{"compound": "Hf2PdSi2", "space_group": "P4/mbm", "method": "r2SCAN meta-GGA", "volume [Å3/atom]": 16}
{"compound": "PtGaO2", "space_group": "R-3m", "method": "r2SCAN meta-GGA", "volume [Å3/atom]": 11}
{"compound": "CsInCl2", "space_group": "C2/m", "method": "r2SCAN+rVV10", "volume [Å3/atom]": 35}
{"compound": "C8H6F3IO6S", "space_group": "P-1", "method": "r2SCAN+rVV10", "volume [Å3/atom]": 12}
{"compound": "K3Hg3(SO3)2Br5", "space_group": "Pnma", "method": "r2SCAN meta-GGA", "volume [Å3/atom]": 23}
{"compound": "Cu4GaGe", "space_group": "Imma", "method": "r2SCAN meta-GGA", "volume [Å3/atom]": 13}
{"compound": "Ni2SnSe3", "space_group": "P-3m1", "method": "r2SCAN meta-GGA", "volume [Å3/atom]": 19}
{"compound": "ZrPd2Si2", "space_group": "I4/mmm", "method": "r2SCAN meta-GGA", "volume [Å3/atom]": 16}
{"compound": "Ba2HfF8", "space_group": "Pnma", "method": "r2SCAN meta-GGA", "volume [Å3/atom]": 15}
{"compound": "Rb3UTe4", "space_group": "P2/c", "method": "r2SCAN+rVV10", "volume [Å3/atom]": 42}
{"compound": "LiV2(PO4)(P2O7)", "space_group": "C2", "method": "r2SCAN+U", "volume [Å3/atom]": 12}
{"compound": "CoGaAl2", "space_group": "Cmcm", "method": "r2SCAN meta-GGA", "volume [Å3/atom]": 14}
{"compound": "Rb2Pu3O8(SeO3)2", "space_group": "P-1", "method": "r2SCAN meta-GGA", "volume [Å3/atom]": 18}
{"compound": "Li3In(BO3)2", "space_group": "P2_1/c", "method": "r2SCAN meta-GGA", "volume [Å3/atom]": 10, "experimental value": "volume = 9.67 Å³/atom (diffraction)"}
{"compound": "RbHSeO4", "space_group": "P1", "method": "r2SCAN meta-GGA", "volume [Å3/atom]": 16, "experimental value": "volume = 16.14 Å³/atom (diffraction)"}
{"compound": "Zr3PdIn4", "space_group": "P4/mmm", "method": "r2SCAN meta-GGA", "volume [Å3/atom]": 21}
{"compound": "C26H30O19", "space_group": "C2", "method": "r2SCAN+rVV10", "volume [Å3/atom]": 8}
{"compound": "Cs5PaS5", "space_group": "C2", "method": "r2SCAN+rVV10", "volume [Å3/atom]": 38}
{"compound": "C12H16Cl2N2Si", "space_group": "P-1", "method": "r2SCAN+rVV10", "volume [Å3/atom]": 10, "experimental value": "volume = 10.39 Å³/atom (173 K, diffraction)"}
{"compound": "Li3UNp2S6", "space_group": "C2/m", "method": "r2SCAN meta-GGA", "volume [Å3/atom]": 22}
{"compound": "Au7In2Ge2", "space_group": "C2/m", "method": "r2SCAN meta-GGA", "volume [Å3/atom]": 20}
{"compound": "Mg3Hf2", "space_group": "R-3m", "method": "r2SCAN meta-GGA", "volume [Å3/atom]": 23}
{"compound": "ZnC4O4·2H2O", "space_group": "C2/c", "method": "r2SCAN meta-GGA", "volume [Å3/atom]": 10, "experimental value": "volume = 10.27 Å³/atom (295 K, diffraction)"}
{"compound": "Fr3P", "space_group": "P63/mmc", "method": "r2SCAN+rVV10", "volume [Å3/atom]": 48}
{"compound": "beta1-Cu3Al", "space_group": "Fm-3m", "method": "r2SCAN meta-GGA", "volume [Å3/atom]": 12}
{"compound": "LuCuOS", "space_group": "P4/nmm", "method": "r2SCAN meta-GGA", "volume [Å3/atom]": 15}
{"compound": "Rb2PtH2", "space_group": "I4/mmm", "method": "r2SCAN+rVV10", "volume [Å3/atom]": 26}
{"compound": "Ta4Nb5W", "space_group": "P4/mmm", "method": "r2SCAN meta-GGA", "volume [Å3/atom]": 18}
{"compound": "TlCeBr4", "space_group": "C2/c", "method": "r2SCAN+U", "volume [Å3/atom]": 38}
{"compound": "TbY3S6", "space_group": "P2_1/m", "method": "r2SCAN meta-GGA", "volume [Å3/atom]": 23}
{"compound": "Bi14CrO24", "space_group": "P1", "method": "r2SCAN meta-GGA", "volume [Å3/atom]": 17}
{"compound": "AgFeGe2O6", "space_group": "C2/c", "method": "r2SCAN+U", "volume [Å3/atom]": 12}